Simulation summary

pyrite-type CuS$_{2}$ | linear response in PBEsol | λ 0.50 [measured: electron–phonon coupling constant 0.47 (by McMillan's formula, from Tc and the Debye temperature)]